Simulation summary

ordered Cd0.8Zn0.2Se in R3m, No. 160 | Boltzmann equation in r2SCAN | relative coherence contribution to the lattice thermal conductivity at 300 K (BTE, r2SCAN): 2.77 % | κ_ph anisotropy ratio (max/min, 300 K, r2SCAN-BTE): 1.00 | minimum principal component of κ_ph(300 K) from the BTE at the r²SCAN level: 4.51 W/(m·K) | r2SCAN BTE mode-averaged phonon linewidth normalized by frequency at 300 K: 2.54 % | direction-averaged lattice contribution to the thermal conductivity at 300 K from Boltzmann transport theory at the r2SCAN level: 4.51 W/(m·K)
Cd2Zn2Te3Se in C2 | Boltzmann equation in r2SCAN+rVV10 | relative coherence contribution to the lattice thermal conductivity at 300 K (BTE, r2SCAN): 1.81 % | κ_ph anisotropy ratio (max/min, 300 K, r2SCAN-BTE): 1.07 | minimum principal component of κ_ph(300 K) from the BTE at the r²SCAN level: 4.46 W/(m·K) | r2SCAN BTE mode-averaged phonon linewidth normalized by frequency at 300 K: 1.59 % | direction-averaged lattice contribution to the thermal conductivity at 300 K from Boltzmann transport theory at the r2SCAN level: 4.62 W/(m·K)
Ba3Hf2O7 in I4/mmm, No. 139 | Boltzmann equation in r2SCAN+rVV10 | relative coherence contribution to the lattice thermal conductivity at 300 K (BTE, r2SCAN): 9.34 % | κ_ph anisotropy ratio (max/min, 300 K, r2SCAN-BTE): 1.89 | minimum principal component of κ_ph(300 K) from the BTE at the r²SCAN level: 2.75 W/(m·K) | r2SCAN BTE mode-averaged phonon linewidth normalized by frequency at 300 K: 2.72 % | average lattice thermal conductivity at 300 K (r2SCAN+rVV10): 4.39 W/(m·K)
Al2SeO6 in Pnnm | Boltzmann equation in r2SCAN | relative coherence contribution to the lattice thermal conductivity at 300 K (BTE, r2SCAN): 1.48 % | κ_ph anisotropy ratio (max/min, 300 K, r2SCAN-BTE): 1.33 | minimum principal component of κ_ph(300 K) from the BTE at the r²SCAN level: 22.66 W/(m·K) | r2SCAN BTE mode-averaged phonon linewidth normalized by frequency at 300 K: 0.75 % | avg. lattice thermal conductivity (LTC) at 300 K with the r2SCAN meta-GGA: 27.08 W/(m·K)
IrO4Ta in I41md, No. 109 | Boltzmann equation in r2SCAN | relative coherence contribution to the lattice thermal conductivity at 300 K (BTE, r2SCAN): 3.17 % | κ_ph anisotropy ratio (max/min, 300 K, r2SCAN-BTE): 1.14 | minimum principal component of κ_ph(300 K) from the BTE at the r²SCAN level: 12.76 W/(m·K) | r2SCAN BTE mode-averaged phonon linewidth normalized by frequency at 300 K: 1.22 % | avg. lattice thermal conductivity (LTC) at 300 K with the r2SCAN meta-GGA: 13.9 W/(m·K)
B8O in Cm, No. 8 | Boltzmann equation in r2SCAN | relative coherence contribution to the lattice thermal conductivity at 300 K (BTE, r2SCAN): 0.00 % | κ_ph anisotropy ratio (max/min, 300 K, r2SCAN-BTE): 1.39 | minimum principal component of κ_ph(300 K) from the BTE at the r²SCAN level: 95.68 W/(m·K) | r2SCAN BTE mode-averaged phonon linewidth normalized by frequency at 300 K: 0.20 % | avg. lattice thermal conductivity (LTC) at 300 K with the r2SCAN meta-GGA: 113.06 W/(m·K)
GaInO4Zn in R3m, No. 160 | Boltzmann equation in r2SCAN | relative coherence contribution to the lattice thermal conductivity at 300 K (BTE, r2SCAN): 0.99 % | κ_ph anisotropy ratio (max/min, 300 K, r2SCAN-BTE): 1.51 | minimum principal component of κ_ph(300 K) from the BTE at the r²SCAN level: 16.74 W/(m·K) | r2SCAN BTE mode-averaged phonon linewidth normalized by frequency at 300 K: 1.37 % | direction-averaged lattice contribution to the thermal conductivity at 300 K from Boltzmann transport theory at the r2SCAN level: 22.46 W/(m·K)
Ca2In2S5 in P-3m1, No. 164 | Boltzmann equation in r2SCAN+rVV10 | relative coherence contribution to the lattice thermal conductivity at 300 K (BTE, r2SCAN): 1.96 % | κ_ph anisotropy ratio (max/min, 300 K, r2SCAN-BTE): 5.59 | minimum over directions of the lattice thermal conductivity (LTC) at 300 K using r²SCAN with a dispersion correction: 1.89 W/(m·K) | average frequency-normalised phonon broadening at 300 K from r2SCAN including dispersion interactions: 1.2 % | direction-averaged lattice contribution to the thermal conductivity at 300 K from Boltzmann transport theory at the r2SCAN level: 7.69 W/(m·K)
BeO2Zn in Pna21, No. 33 | Boltzmann equation in r2SCAN | relative coherence contribution to the lattice thermal conductivity at 300 K (BTE, r2SCAN): 1.57 % | κ_ph anisotropy ratio (max/min, 300 K, r2SCAN-BTE): 1.17 | minimum principal component of κ_ph(300 K) from the BTE at the r²SCAN level: 21.36 W/(m·K) | r2SCAN BTE mode-averaged phonon linewidth normalized by frequency at 300 K: 0.89 % | direction-averaged lattice contribution to the thermal conductivity at 300 K from Boltzmann transport theory at the r2SCAN level: 23.41 W/(m·K) | average lattice thermal conductivity at 300 K for a grain size of 20 nm (r2SCAN): 4.73 W/(m·K)
rock-salt InN in Fm-3m | Boltzmann equation in r2SCAN | relative coherence contribution to the lattice thermal conductivity at 300 K (BTE, r2SCAN): 2.00 % | κ_ph anisotropy ratio (max/min, 300 K, r2SCAN-BTE): 1.00 | minimum principal component of κ_ph(300 K) from the BTE at the r²SCAN level: 14.57 W/(m·K) | r2SCAN BTE mode-averaged phonon linewidth normalized by frequency at 300 K: 4.60 % | direction-averaged lattice contribution to the thermal conductivity at 300 K from Boltzmann transport theory at the r2SCAN level: 14.57 W/(m·K) | average lattice thermal conductivity at 300 K for a grain size of 20 nm (r2SCAN): 5.41 W/(m·K) [experiment: InN (P63mc): thermal conductivity 120 W/(m K) (295 K)]
CdCu2SnTe4 in I-42m, No. 121 | Boltzmann equation in r2SCAN+rVV10 | relative coherence contribution to the lattice thermal conductivity at 300 K (BTE, r2SCAN): 1.70 % | κ_ph anisotropy ratio (max/min, 300 K, r2SCAN-BTE): 1.31 | minimum principal component of κ_ph(300 K) from the BTE at the r²SCAN level: 4.29 W/(m·K) | r2SCAN BTE mode-averaged phonon linewidth normalized by frequency at 300 K: 1.88 % | average lattice thermal conductivity at 300 K (r2SCAN+rVV10): 5.19 W/(m·K)
Al2CS in I-42d, No. 122 | Boltzmann equation in r2SCAN+rVV10 | relative coherence contribution to the lattice thermal conductivity at 300 K (BTE, r2SCAN): 0.40 % | κ_ph anisotropy ratio (max/min, 300 K, r2SCAN-BTE): 1.12 | minimum principal component of κ_ph(300 K) from the BTE at the r²SCAN level: 63.49 W/(m·K) | r2SCAN BTE mode-averaged phonon linewidth normalized by frequency at 300 K: 0.29 % | direction-averaged lattice contribution to the thermal conductivity at 300 K from Boltzmann transport theory at the r2SCAN level: 65.94 W/(m·K)
Ga2GeTe in I-42d, No. 122 | Boltzmann equation in r2SCAN+rVV10 | relative coherence contribution to the lattice thermal conductivity at 300 K (BTE, r2SCAN): 1.39 % | κ_ph anisotropy ratio (max/min, 300 K, r2SCAN-BTE): 1.16 | minimum principal component of κ_ph(300 K) from the BTE at the r²SCAN level: 9.57 W/(m·K) | r2SCAN BTE mode-averaged phonon linewidth normalized by frequency at 300 K: 0.90 % | average lattice thermal conductivity at 300 K (r2SCAN+rVV10): 10.56 W/(m·K)
pyrite-type O2Sn | Boltzmann equation in r2SCAN | relative coherence contribution to the lattice thermal conductivity at 300 K (BTE, r2SCAN): 2.00 % | κ_ph anisotropy ratio (max/min, 300 K, r2SCAN-BTE): 1.00 | minimum principal component of κ_ph(300 K) from the BTE at the r²SCAN level: 19.93 W/(m·K) | r2SCAN average phonon linewidth-to-frequency ratio at 300 K: 1.0 % | avg. lattice thermal conductivity (LTC) at 300 K with the r2SCAN meta-GGA: 19.93 W/(m·K) [experiment: O2Sn (P42/mnm): thermal conductivity 0.302 W/(cm K) (ceramic, 310.5 K, 98 wt% O2Sn, bulk density 6.56 g/cm3)]
C3Sc4 in I-43d, No. 220 | Boltzmann equation in r2SCAN+rVV10 | relative coherence contribution to the lattice thermal conductivity at 300 K (BTE, r2SCAN): 7.00 % | κ_ph anisotropy ratio (max/min, 300 K, r2SCAN-BTE): 1.00 | r2SCAN BTE mode-averaged phonon linewidth normalized by frequency at 300 K: 1.00 % | average lattice thermal conductivity at 300 K (r2SCAN+rVV10): 11.32 W/(m·K)
rhombohedral Al4C3 in R-3m | Boltzmann equation in r2SCAN+rVV10 | relative coherence contribution to the lattice thermal conductivity at 300 K (BTE, r2SCAN): 1.16 % | κ_ph anisotropy ratio (max/min, 300 K, r2SCAN-BTE): 1.02 | minimum principal component of κ_ph(300 K) from the BTE at the r²SCAN level: 28.79 W/(m·K) | r2SCAN BTE mode-averaged phonon linewidth normalized by frequency at 300 K: 1.17 % | direction-averaged lattice contribution to the thermal conductivity at 300 K from Boltzmann transport theory at the r2SCAN level: 29.26 W/(m·K)
ordered Mg0.25Cd0.75Se in P-43m, No. 215 | Boltzmann equation in r2SCAN+rVV10 | relative coherence contribution to the lattice thermal conductivity at 300 K (BTE, r2SCAN): 3.39 % | κ_ph anisotropy ratio (max/min, 300 K, r2SCAN-BTE): 1.00 | minimum principal component of κ_ph(300 K) from the BTE at the r²SCAN level: 4.73 W/(m·K) | r2SCAN BTE mode-averaged phonon linewidth normalized by frequency at 300 K: 1.88 % | average lattice thermal conductivity at 300 K (r2SCAN+rVV10): 4.73 W/(m·K)
O5S2Ti2Y2 in I4/mmm, No. 139 | Boltzmann equation in r2SCAN | relative coherence contribution to the lattice thermal conductivity at 300 K (BTE, r2SCAN): 6.88 % | κ_ph anisotropy ratio (max/min, 300 K, r2SCAN-BTE): 2.44 | minimum principal component of κ_ph(300 K) from the BTE at the r²SCAN level: 3.69 W/(m·K) | r2SCAN BTE mode-averaged phonon linewidth normalized by frequency at 300 K: 2.78 % | avg. lattice thermal conductivity (LTC) at 300 K with the r2SCAN meta-GGA: 7.24 W/(m·K)
Zn2TaN3 in Cmc21 | Boltzmann equation in r2SCAN | relative coherence contribution to the lattice thermal conductivity at 300 K (BTE, r2SCAN): 0.81 % | κ_ph anisotropy ratio (max/min, 300 K, r2SCAN-BTE): 1.17 | minimum principal component of κ_ph(300 K) from the BTE at the r²SCAN level: 21.45 W/(m·K) | r2SCAN BTE mode-averaged phonon linewidth normalized by frequency at 300 K: 0.82 % | direction-averaged lattice contribution to the thermal conductivity at 300 K from Boltzmann transport theory at the r2SCAN level: 22.82 W/(m·K)
B4Mg in Pnma, No. 62 | Boltzmann equation in r2SCAN | relative coherence contribution to the lattice thermal conductivity at 300 K (BTE, r2SCAN): 4.35 % | κ_ph anisotropy (most conductive over least conductive direction) at T = 300 K in r2SCAN: 1.68 | lowest directional κ_L at 300 K (r2SCAN): 10.03 W/(m·K) | r2SCAN average phonon linewidth-to-frequency ratio at 300 K: 1.1 % | direction-averaged lattice contribution to the thermal conductivity at 300 K from Boltzmann transport theory at the r2SCAN level: 12.98 W/(m·K)
CuPt-ordered GaAlAs2 in R3m | Boltzmann equation in r2SCAN | relative coherence contribution to the lattice thermal conductivity at 300 K (BTE, r2SCAN): 0.00 % | κ_ph anisotropy ratio (max/min, 300 K, r2SCAN-BTE): 1.18 | minimum principal component of κ_ph(300 K) from the BTE at the r²SCAN level: 39.22 W/(m·K) | r2SCAN BTE mode-averaged phonon linewidth normalized by frequency at 300 K: 0.30 % | avg. lattice thermal conductivity (LTC) at 300 K with the r2SCAN meta-GGA: 43.91 W/(m·K) [experiment: Al0.5Ga0.5As (alloy, F-43m): thermal conductivity 11 W/(m K) (alloy)]
Ba2MnSe3 in Pnma, No. 62 | Boltzmann equation in r2SCAN+rVV10 | relative coherence contribution to the lattice thermal conductivity at 300 K (BTE, r2SCAN): 7.36 % | r2SCAN BTE mode-averaged phonon linewidth normalized by frequency at 300 K: 1.26 %
Cu3Na3P2 in R-3m, No. 166 | Boltzmann equation in r2SCAN | relative coherence contribution to the lattice thermal conductivity at 300 K (BTE, r2SCAN): 14.66 % | κ_ph anisotropy (most conductive over least conductive direction) at T = 300 K in r2SCAN: 1.27 | lowest directional κ_L at 300 K (r2SCAN): 1.23 W/(m·K) | r2SCAN average phonon linewidth-to-frequency ratio at 300 K: 4.2 % | direction-averaged lattice contribution to the thermal conductivity at 300 K from Boltzmann transport theory at the r2SCAN level: 1.44 W/(m·K)
BeCu2SiTe4 in I-42m, No. 121 | Boltzmann equation in r2SCAN | relative coherence contribution to the lattice thermal conductivity at 300 K (BTE, r2SCAN): 0.63 % | κ_ph anisotropy ratio (max/min, 300 K, r2SCAN-BTE): 1.29 | minimum principal component of κ_ph(300 K) from the BTE at the r²SCAN level: 11.19 W/(m·K) | r2SCAN BTE mode-averaged phonon linewidth normalized by frequency at 300 K: 0.90 % | direction-averaged lattice contribution to the thermal conductivity at 300 K from Boltzmann transport theory at the r2SCAN level: 13.35 W/(m·K)